Computed values

Formula & Symmetry & System & expt. & Theory & Remark & Result \\
\hline
monoclinic TaW$_{3}$S$_{2}$Se$_{6}$ & Pm & - & - & PBE+D3(BJ) & - & shortest center-to-vertex distance in the S coordination polyhedron 2.425 angstrom; d$_{max}$ from S to its first coordination shell 2.426 angstrom \\
tetragonal FePdNi$_{6}$ & P4/mmm & - & - & PET-OMat-S (machine-learned potential) & - & G$_{VRH}$ 86.34 GPa; Young's modulus (Voigt–Reuss–Hill average) 224.4 GPa; elastic modulus C$_{11}$ 254.4 GPa; elastic modulus C$_{12}$ 155.3 GPa; elastic modulus C$_{13}$ 150.0 GPa; elastic modulus C$_{33}$ 260.9 GPa \\
rhombohedral NaFeO$_{2}$ & R-3m & no spin & - & rev-vdW-DF2 & doubtful: it includes the strain energy of another functional's geometry & energy relative to the ferromagnetically initialized state 185.3 meV per Fe atom \\
monoclinic MgZrTa$_{2}$O$_{8}$ & Cm & - & - & SevenNet-0+D3(BJ) (machine-learned potential) & - & V/N 13 Å³/atom \\
cubic BaZrO3 & Pm-3m & - & smallest direct gap 4.86 eV (cubic perovskite, UV-visible transmittance) & PW91 & - & calculated smallest direct gap 3.444 eV \\
rhombohedral Li$_{8}$TaO$_{6}$ & R-3 & - & - & PET-OMat-S (machine-learned potential) & - & elastic modulus C$_{44}$ 68.48 GPa; VRH Poisson's ratio 0.278; polycrystalline P-wave velocity 6.433 km s⁻¹; S-wave velocity of the polycrystalline material 3.570 km s⁻¹; Debye characteristic temperature from elastic data 572.2 K \\
CoNiAl2 & Pmn21 & - & - & MACE-MPA-0 (machine-learned potential) & - & frequency of the lowest Γ-point optical mode (negative values denote imaginary frequencies) 39.26 cm-1 \\
orthorhombic CuZnO$_{2}$ & Pmma & - & - & r2SCAN+rVV10 & - & near-Fermi-level density of states (DOS, window half-width ≈ 0.2 eV) 0.375 states/eV per atom \\
HfZrCl8 & P2 & +3% biaxial strain in the (001) plane, other dimensions held & - & PBE+D3(BJ) & doubtful & hole effective mass m$_{h}$* harmonically averaged over directions 2.485 mₑ \\
orthorhombic ZnHgSeTe & Pmm2 & - & - & r²SCAN & doubtful: it includes the strain energy of another functional's geometry & heat of formation -0.4 eV/atom \\
B1 SiC & - & +1% biaxial strain in the (001) plane & - & PBE & - & near-Fermi-level density of states (DOS, window half-width ≈ 0.2 eV) 0.157 states/eV per atom; Fermi-surface average of v$_{F}$ 4.960 10⁵ m/s; elastic strain energy 1.919 meV per atom; mean biaxial stress (tension positive) 3.770 GPa \\
orthorhombic CsGaOSe & Pmm2 & - & - & MACE-MPA-0 (machine-learned potential) & - & heat of formation -1.2 eV/atom \\